Calculated properties

MoO$_3$ (R3m) was studied in r²SCAN+D4, where its volume equals 14.1 Å³ per atom. Experiment gives MoO3 (Pnma) a volume of 12.69 Å³/atom (diffraction).
Ba$_2$H$_6$MnNa (Fm-3m) (ISPIN = 1) was studied in r2SCAN, where its volume equals 12.9 Å³ per atom.
AuLi$_3$S$_2$ (Ibam) was studied in r²SCAN+rVV10, where its volume equals 16.8 Å³ per atom. When it is measured, the volume is 17.04 Å³/atom (153 K, diffraction).
Within r²SCAN+rVV10, stibioclaudetite (AsO$_3$Sb) is found to have a volume of 16.3 Å³ per atom. When AsO3Sb (P21/c) is measured, the volume is 16.22 Å³/atom (diffraction).
Within r2SCAN, MgNb$_2$O$_6$ (P-3) is found to have a volume of 11.7 Å³ per atom. When MgNb2O6 (Pbcn) is measured, the volume is 11.31 Å³/atom (diffraction).
Y2ZnSe4 (Fd-3m) was studied in r²SCAN+rVV10, where its volume equals 26.5 Å³ per atom.
Within PBE, PdSn$_2$ (Fm-3m) is found to have a volume of 23.4 Å³ per atom. In experiments on PdSn2 (I41/acd), the volume is 21.37 Å³/atom (diffraction).
Within optB86b-vdW, Cl$_3$GaPb (R3c) is found to have a volume of 27.9 Å³ per atom.
Within r2SCAN, double perovskite La$_2$MgO$_6$Ti is found to have a volume of 12.2 Å³ per atom. In experiments on La2MgO6Ti (P21/c), the volume is 12.10 Å³/atom (diffraction).
AsBaNa$_4$P (R3m) was studied in r²SCAN+rVV10, where its volume equals 25.8 Å³ per atom.
Within r²SCAN+rVV10, LaTh (Fd-3m) is found to have a volume of 32.9 Å³ per atom.
Within r2SCAN, TlZrN2 (P63/mmc) is found to have a volume of 14.9 Å³ per atom.